We ran PBEsol on Y2SiGeO7 (P43) and found that its atomic volume is 13 A^3/atom.
We ran HSE06 on the (100) surface of SrMg2InSn (I4mm) (7.0 Å film) and found that its calculated band gap is 0.0 eV.
When diamond-cubic Ge (Fd-3m) is calculated with LDA, the atomic volume is 23 A^3/atom. In experiments on it, the volume is 22.64 Å³/atom (298 K, diffraction).
When a neutral tungsten-site vacancy (V(W)) in rhombohedral Fe9W2Hf (R-3m) (36 atoms/cell) is calculated with r2SCAN, the density of states within about 0.4 eV of the Fermi energy is 0.669 states/eV per atom, the spin polarisation of the electronic states near the Fermi level is 0.24 %, the net spin magnetization integrated over the cell is 59.31 μB and the max. atomic spin moment ms is 2.587 μB.
When monoclinic W2Ta6SeSTe14 (Pm) is calculated with r2SCAN+rVV10, the calculated band gap is 0.0 eV.
We ran r2SCAN+SOC on a neutral gold-on-copper antisite defect (Au(Cu)) in cubic Cu4AuZr (F-43m) (24 atoms/cell) and found that its density of states within about 0.4 eV of the Fermi energy is 0.427 states/eV per atom.
When tetragonal PdSrSb (100) (I41md) (t_film = 11.2 Å) is calculated with r2SCAN, the density of states within about 0.2 eV of the Fermi energy is 0.479 states/eV per atom.
We ran r2SCAN+rVV10 on Al substituting for Pb (site 2 of 3) in Pb3TiO5 (P21) (1 in 12) (remark: doubtful: the result may have an error that comes from the set-up or the analysis) and found that its max. atomic spin moment ms is 0.095 μB.
When cubic Bi2Mg6N (Fm-3m) is calculated with LDA (remark: doubtful), the density of states within about 0.4 eV of the Fermi energy is 0.339 states/eV per atom.
We ran revTPSS on tetragonal HfBa2O4 (001) (I4/mmm) (t_film = 13.3 Å) and found that its VBM depth below vacuum is 3.7 eV.
When Ge substituting for Si in Mg2SnSiN4 (I-42m) (1 in 5) is calculated with r2SCAN, the substitution energy E_sub is 2.4 eV.
When monoclinic Sn2AuPd8 (C2/m) is calculated with HSEsol, the density of states within about 0.4 eV of the Fermi energy is 0.299 states/eV per atom.